DFT results

In the lab, unstrained Si (diamond cubic, Fd-3m) shows a highest zone-centre phonon of 520 cm⁻¹ (single crystal, micro-Raman). open-framework elemental silicon (Si24) (under uniaxial strain of +1.6% in the [010] direction) was studied in DFT (PBEsol) (remark: without LO-TO splitting), where its highest Γ-point phonon frequency equals 517 1/cm.

orthorhombic copper germanium selenide (under biaxial strain of +0.5% in the (001) plane) was studied in PET-MAD-S 1.6 (machine-learned potential) (remark: without LO-TO splitting), where its highest Γ-point phonon frequency equals 260 1/cm.

rhombohedral GaYH6 (R-3m, rhombohedral) (under biaxial strain of +2% in the (0001) plane) was studied in r2SCAN meta-GGA (remark: without LO-TO splitting), where its highest Γ-point phonon frequency equals 1628 1/cm.

Within DFT (PBEsol), In2AlN3 (P3m1) (-3% biaxial strain in the (0001) plane) (remark: without LO-TO splitting) is found to have a highest Γ-point phonon frequency of 762 1/cm.

Within DFT (PBEsol), orthorhombic Mg3PbSeTe3 (Pmm2, orthorhombic) (remark: without LO-TO splitting) is found to have a highest Γ-point phonon frequency of 266 1/cm.

orthorhombic Ag2GeS2Te (Cmc21, orthorhombic) was studied in HISS (remark: without LO-TO splitting), where its highest Γ-point phonon frequency equals 426 1/cm.

tetragonal Al3P2N (I-4m2, tetragonal) was studied in PET-OMat-S (machine-learned potential) (remark: without LO-TO splitting), where its highest Γ-point phonon frequency equals 525 1/cm.

trigonal ZrSiC2 (P3m1, trigonal) (at a pressure of 2.5 GPa) was studied in PET-OMat-S+D3(BJ) (machine-learned potential) (remark: without LO-TO splitting), where its highest Γ-point phonon frequency equals 796 1/cm.

trigonal Hf2S3Te (P3m1, trigonal) was studied in rVV10 (remark: without LO-TO splitting), where its highest Γ-point phonon frequency equals 307 1/cm.

RbAgS (P-6m2) was studied in MACE-MPA-0 (machine-learned potential) (remark: without LO-TO splitting), where its highest Γ-point phonon frequency equals 167 1/cm.

Within PET-OMat-S (machine-learned potential), cubic ZnN (F-43m, cubic) (at the lattice parameters of CoN) (remark: without LO-TO splitting) is found to have a highest Γ-point phonon frequency of 635 1/cm.

orthorhombic SiSn (I212121, orthorhombic) was studied in PET-OMAD-S (machine-learned potential) (remark: without LO-TO splitting), where its highest Γ-point phonon frequency equals 437 1/cm.